DFT results

With MACE-MPA-0 (machine-learned potential), we obtain for Cu$_{5}$Ir (#166) (remark: without LO-TO splitting) a top optical phonon of 243 cm⁻¹.
With MACE-MPA-0+D3(BJ) (machine-learned potential), we obtain for BaSrHf2O6 (Fm-3m) (-3.6% biaxial strain in the (001) plane) a volume of 13.6 Å³ per atom.
With DFT (PBE), we obtain for VFeCoGe (F-43m) a net moment of 0.49 μB per atom. Measurements on VFeCoGe (alloy, Im-3m) find a saturation moment per atom of 0.4481 μB (100 K, magnetization isotherm to 3 T).
With HSE06@PBE, we obtain for β-GaS (P63/mmc) (+3% biaxial strain in the (0001) plane) a calculated band gap of 1.78 eV. Measurements on unstrained GaS (P63/mmc) find a band gap of 2.5 eV.